Simulation summary

Co₂LiOF₃ (space group R3m); PBE+U; volume per atom 11.3 Å³/atom
LaTaO4 (space group P2/c); WC; volume per atom 13.6 Å³/atom; vs experiment: LaTaO4 (Cmc21): volume 13.70 Å³/atom (diffraction)
PbZrBa₂O₆ (space group P4/mmm), ε_biax = +2.4% in the (001) plane; DFT (PBE); volume per atom 16.2 Å³/atom
SrBaOSe (space group P4/mmm); DFT (LDA); volume per atom 25.7 Å³/atom
Sn (space group Ia-3); GFN1-xTB (tight binding); volume per atom 30.0 Å³/atom; vs experiment: Sn (I41/amd): volume 27.06 Å³/atom (298 K, diffraction)
InTe (space group I4/mcm), +1% biaxial strain in the (001) plane; SevenNet-l3i5 (machine-learned potential); volume per atom 34.4 Å³/atom; vs experiment: unstrained InTe (Fm-3m): volume 29.22 Å³/atom (diffraction)
GaTa₂C MAX phase (space group P6₃/mmc); rVV10; volume per atom 14.6 Å³/atom
SiC (space group R3m); DFT (PBE); volume per atom 10.9 Å³/atom; vs experiment: SiC (P3m1): volume 10.35 Å³/atom (diffraction)